[HSE06] Lu2Si2O7 [P41212]: a = 6.571 Å, length of lattice vector c = 11.98 Å; vs measured: a = 6.562, c = 11.954 Å (293 K, diffraction)
[r²SCAN] Li2CrF6 [P42/mnm]: calculated largest gap near EF = 1.397 eV, calculated energy separation between the highest filled and lowest empty states = 0.609 eV
[HSE06] Nb3V2N5 [P-6m2], neutral V vacancy, 40-atom cell (remark: doubtful): cell spin magnetic moment = 1.25 μ_B, highest spin moment of any atom = 1.097 μ_B
[HSE06] KHBr2(1 0 0) surface [I4/mcm], film thickness 3.6 Å: calculated Eg = 5.82 eV
[rMS-RPBEl] MgLaInSiO6 [I-4] (remark: doubtful): hole effective mass (harmonic mean over directions) = 3.163 mₑ
[r²SCAN] UPt2Si2 [Fmmm], substitutional Lu impurity at the U site, substitution level 1/6 (remark: doubtful: it relaxed to a cell whose proportions differ from the given one's by over 8%): cell spin magnetic moment = 1.977 μ_B, highest spin moment of any atom = 2.389 μ_B
[PBEsol] In2AlNP2 [Imm2]: θD from the mean sound velocity = 356.0 K
[BLYP] MnFe3Co4Ni8 [Pmm2] (remark: doubtful: it includes the strain energy of another functional's geometry): formation enthalpy = -0.03 eV per atom
[LDA] ZrSnS4 [P21/m]: V/N = 21.4 Å³/atom
[PET-OMAD-S (machine-learned potential)] PtCu2Ag3 [Cm]: V/N = 14.6 Å³/atom
[PBEsol] HfGe2SiO8 [Immm]: average ε∞ = 4.378, directionally averaged long-wavelength refractive index = 2.092
[HSE06] Sc2InN3 [Cmcm]: calculated Eg = 1.75 eV